Task: estimate the rev-vdW-DF2 result for Na2BaH3Cl (I4mm).
Answer: mean atomic volume 19.9 A^3/atom

Task: estimate the r2SCAN, from the optical spectrum result for YGe2 (Cmmm).
Answer: Drude plasma frequency 3.68 eV

Task: estimate the HSE06 result for Rb2AgTaS4 (Fddd).
Answer: computed minimum direct band gap 3.50 eV

Task: estimate the PBEsol result for ScRh2Al (Fm-3m).
Answer: room-temperature resistivity 7.8 micro-ohm cm

Task: estimate the PBEsol result for RhCdSb (F-43m).
Answer: heat of formation -0.23 eV/atom

As measured, TaS2 (Fmm2) has a volume of 35.06 Å³/atom (diffraction).
Task: estimate the r2SCAN+rVV10 result for 6R-tantalum disulfide (R3m).
Answer: mean atomic volume 19.4 A^3/atom

Task: estimate the r2SCAN result for LiSbP2Se6 (R-3) (remark: without LO-TO splitting).
Answer: highest optical phonon frequency at Γ 479 cm-1

Task: estimate the isotropic Eliashberg theory in PBEsol result for KCd2 (Imma).
Answer: superconducting Tc within the isotropic approximation to Eliashberg theory 0.3 K

Task: estimate the Boltzmann equation in r2SCAN+rVV10 result for ScSiTe3 (R-3) (temperature: 300).
Answer: Tr(κL)/3 at 300 K from DFT (r2SCAN) and the Boltzmann transport equation 4.87 W m⁻¹ K⁻¹, lattice thermal conductivity along the least conductive direction at 300 K (BTE, r2SCAN) 1.17 W m⁻¹ K⁻¹, κL,max/κL,min (r2SCAN+vdW, 300 K) 5.8, mean fractional phonon linewidth ⟨Γ/ω⟩ at T = 300 K from vdW-corrected r²SCAN 1.0 % and off-diagonal fraction κOD/κL at 300 K (BTE, r2SCAN) 2 %

In experiments on CaTaN2 (R-3m), the formation enthalpy is -643.7 kJ/mol (powder, high-temperature oxide melt drop solution calorimetry).
Q: What does r2SCAN give for CaTaN2 (P63/mmc)?
A: The heat of formation is -1.38 eV/atom.

Task: estimate the LDA result for Y2ZrO5 (P-1).
Answer: ρ 5.62 g cm⁻³

Q: What does r2SCAN give for CaB2O4 (Pbcn)?
A: The total magnetic moment per atom is 0.00 Bohr magnetons per atom.